First-principles data

Crystal; Space group; Case; Theory; Remark; Result; expt.
ordered Hf0.5Ti0.5O2; P21/m; (010) slab, 7.7 Å thin film; PBEsol; -; IP 7.47 eV; -
vanadium manganese gallium oxide V2MnGaO6; R3; -; PBE+U; -; theoretical band gap E_g 0.00 eV; -
potassium iron selenide KFeSe2; C2; neutral iron vacancy, 32-atom supercell, elemental reference states; SevenNet-l3i5 (machine-learned potential); -; formation energy E_f 1.30 eV; -
SnSSe; Imma; (110) surface, 8.0 Å film; r²SCAN; -; "average distance from each atom to its closest neighbor 2.561 Å; slab thickness between the outermost nuclei 6.040 Å; closest atom–atom distance 2.477 Å"; -
Mg2Hg2S3Se; R3m; (11-20) slab, 4.2 Å thin film; PBE; -; EA 3.65 eV; -
ordered Sn0.5Ge0.5; P63/mmc; -; LDA; -; "lattice constant a 3.863 Å; c-axis length 7.074 Å; density ρ 6.949 g/cc; average distance from each atom to its closest neighbor 2.847 Å; closest atom–atom distance 2.847 Å"; -
2H delafossite copper gallium oxide; -; neutral copper vacancy, in-plane strain: -1% biaxial, plane: (0001), cell size: 32 atoms, μ_i = μ_i(pure element); PBEsol; doubtful: it includes the strain energy of another functional's geometry; formation energy E_f 1.22 eV; -
WMo3SeTe7; Pm; two-dimensional crystal, 2 ML; vdW-DF-cx; -; WF 4.49 eV; -
cristobalite-type germania; P41212; (001) slab, 7.3 Å thin film; HSE06@PBE; -; theoretical band gap E_g 3.72 eV; bulk GeO2 (rutile, P42/mnm): band gap 4.68 eV (10 K, optical absorption)
ordered Hg0.5Zn0.5O; P3m1; phosphorus substituting for oxygen (4-fold site), 1-in-18 replacement; WC; doubtful: it includes the strain energy of another functional's geometry; energy of substitution 3.11 eV; -
Sb2AsPO8; Pm; -; PBE+D3(BJ); -; K_0 38 GPa; -
InSb (indium(III) antimonide); -; -; PET-OMAD-S+D3(BJ) (machine-learned potential); -; cell volume per atom 33.3 Å³ per atom; volume 34.12 Å³/atom (diffraction)
lithium niobium bismuth oxide Li2NbBiO6; R-3; -; PBEsol; -; effective mass of electrons 0.72 m₀; -
HfO2 (hafnia); P42/nmc; neutral native hafnium interstitial, 24-atom simulation cell, -3% equibiaxial strain parallel to (001); HSE06@PBE; -; "theoretical widest gap in the density of states around E_F 2.798 eV; theoretical highest occupied to lowest unoccupied eigenvalue gap 1.462 eV"; undoped HfO2 (phase not stated): band gap 5.8 eV (approximate value)
marcasite FeTe2; Pnnm; (010) surface, 9.4 Å film; PBE; doubtful; WF 4.72 eV; -
ordered Hf0.5Ti0.5C; R-3m; (11-20) slab, 8.0 Å thin film; MACE-MPA-0 (machine-learned potential); -; surface energy 3.25 J/m2; -